Simulation summary

MnV (space group P-6m2)
functional: r2SCAN
magnetic moment per atom: 1.30 μB/atom

MgGe₂TiTe₅ (space group P3m1), sheared by +1.5% between the [1-100] and [0001] axes
functional: rev-vdW-DF2
magnetic moment per atom: 0.03 μB/atom

VO₂(B) (space group C2/m), uniaxial strain ∥ [100]: -1%
functional: PBEsol
magnetic moment per atom: 0.33 μB/atom

MnCo₂Ge (space group Fm-3m)
functional: PW91
magnetic moment per atom: 1.25 μB/atom
expt.: saturation moment per atom = 1.232 μB

VSeTe (space group P-6m2)
functional: PBEsol
magnetic moment per atom: 0.25 μB/atom

RuCo₃Si₄ (space group R3)
functional: PBEsol
magnetic moment per atom: 0.10 μB/atom

Rb2Co3ZrF12 (space group R-3m)
functional: r2SCAN
magnetic moment per atom: 0.17 μB/atom

Eu₂Pt₆NiIn₁₆ (space group Cmmm)
functional: PBE+U
magnetic moment per atom: 0.57 μB/atom

TlFeO3 (space group R-3c)
functional: LDA
magnetic moment per atom: 0.66 μB/atom

MoAs₂ (space group Pa-3)
functional: WC
remark: doubtful: the run may have ended in a false, metastable or unconverged electronic or spin state
magnetic moment per atom: 0.00 μB/atom

Mn3Co2NiGe6 (space group Cmmm)
functional: PBEsol
magnetic moment per atom: 0.40 μB/atom

VCuI₂F (space group C2/m), under 1.5 GPa
functional: WC
magnetic moment per atom: 0.00 μB/atom